Computed values

With r2SCAN+U, we obtain for monoclinic Tc3AlCu3LaO12 (P21/m) an average volume per atom of 10 Å3/atom.

With r2SCAN, we obtain for LiAg2VO4 (C2221) an average volume per atom of 14 Å3/atom.

Calculations on Zn2Sc2O5 (C2/c) with r2SCAN yield an average volume per atom of 12 Å3/atom.

With r2SCAN, we obtain for orthorhombic WSc2N4 (Imma) an average volume per atom of 12 Å3/atom.

Calculations on monoclinic Nb2Sr (P21/m) with r2SCAN yield an average volume per atom of 31 Å3/atom.

With r2SCAN+rVV10, we obtain for rhombohedral Bi3SbTe4Se2 (R-3m) an average volume per atom of 33 Å3/atom.

Calculations on orthorhombic VCuN2 (Pna21) with r2SCAN yield an average volume per atom of 11 Å3/atom.

With r2SCAN+rVV10, we obtain for orthorhombic BiNi2 (Pmma) an average volume per atom of 19 Å3/atom.

Calculations on Sr3RhO5 (Pnma) with r2SCAN yield an average volume per atom of 15 Å3/atom.

With HSE06, we obtain for monoclinic MoNaO2 (C2/m) an average volume per atom of 11 Å3/atom.

With r2SCAN, we obtain for cubic Cr12Ti12C5 (F-43m) an average volume per atom of 13 Å3/atom.

Calculations on orthorhombic Ni6Co2LaCaB2 (Cmmm) with r2SCAN yield an average volume per atom of 13 Å3/atom.

With r2SCAN, we obtain for wurtzite lithium bromide an average volume per atom of 25 Å3/atom. Experimentally, LiBr (Fm-3m) has a volume of 20.81 Å³/atom (diffraction).

Calculations on InWN3 (Cmme) with r2SCAN yield an average volume per atom of 20 Å3/atom.

Calculations on orthorhombic Ba2AsO4F (Pbcm) with r2SCAN yield an average volume per atom of 18 Å3/atom.

Calculations on rhombohedral Nb2Sr3As4 (R-3m) with r2SCAN yield an average volume per atom of 28 Å3/atom.